Calculated properties

Q: What does PET-MAD-S 1.6 (machine-learned potential) give for monoclinic AlSc5N6 [P2/m, No. 10]?
A: The polycrystalline shear modulus in the Voigt-Reuss-Hill approximation is 163.8 GPa and the isotropic Young's modulus in the Voigt–Reuss–Hill (VRH) scheme is 388.2 GPa.

Task: estimate the GGA-PBE result for rhombohedral NbTaLiNaO6 [R3, No. 146] (-1.6% (0001) biaxial strain).
Answer: electron band mass 1.49 m_e

Q: What does GGA-PBEsol give for Sc4InN5 [R-3m] (+1% biaxial strain in the (0001) plane)?
A: The mean atomic volume is 11.6 Å³/atom.

Q: What does GGA-PBE give for tetragonal Ti2YLaO6 [P4/mmm, No. 123]?
A: The mean atomic volume is 12.1 Å³/atom.

Task: estimate the GGA-PBEsol result for monoclinic ordered GaP0.75Sb0.25 [Cm, No. 8].
Answer: mean atomic volume 22.0 Å³/atom

Q: What does GGA-PBEsol give for cubic ordered Sn0.125Si0.375Ge0.5 [P-43m, No. 215]?
A: The lowest zone-center optical phonon frequency (negative if imaginary) is 67.55 cm⁻¹.

Task: estimate the HSEsol result for tetragonal SnTiPb2O6 [P4mm, No. 99].
Answer: theoretical Eg (direct) 3.239 eV

Task: estimate the GGA-PBE result for tetragonal Ni4Mn4NbAs4 [I4/m, No. 87].
Answer: mean atomic volume 13.8 Å³/atom

Task: estimate the MACE-MPA-0 (machine-learned potential) result for monoclinic Rh3Fe3AsP2 [Pm, No. 6].
Answer: formation enthalpy -0.45 eV per atom

Task: estimate the r²SCAN result for orthorhombic ordered Sn0.5Ge0.125Si0.375 [Pmm2, No. 25] (+2.4% (010) biaxial strain).
Answer: longest Sn–neighbour distance in the first coordination sphere 2.814 Å and εzz (z normal to the (010) plane) -1.207 %

Task: estimate the PBEsol+D3(BJ) result for orthorhombic In3PAs2 [Imm2, No. 44].
Answer: incompressibility 63 GPa

Q: What does PBE+D3 give for trigonal ordered Cd0.5Hg0.5Se [P3m1, No. 156] (-3% (11-20) biaxial strain) (remark: without LO-TO splitting)?
A: The highest Γ-point phonon frequency is 190 cm⁻¹.

Task: estimate the GGA-PBEsol result for NaLiNb2O6 [R3] (+3.6% biaxial strain in the (0001) plane, other dimensions held) (remark: doubtful).
Answer: electron band mass 1.28 m_e

Q: What does rev-vdW-DF2 give for tetragonal MnSbO3 [P4mm, No. 99]?
A: The formation enthalpy is -1.46 eV per atom.

Task: estimate the GGA-PBEsol result for hexagonal AlZnZr4C2 [P-6m2, No. 187].
Answer: theoretical VBM–CBM gap 0.00 eV

Q: What does GGA-PBEsol give for ζ-Nb2O5 ([100] axis strained uniaxially by -1%)?
A: The mean atomic volume is 12.0 Å³/atom.
Measurements on unstrained Nb2O5 (C2/c) find a volume of 11.91 Å³/atom (diffraction).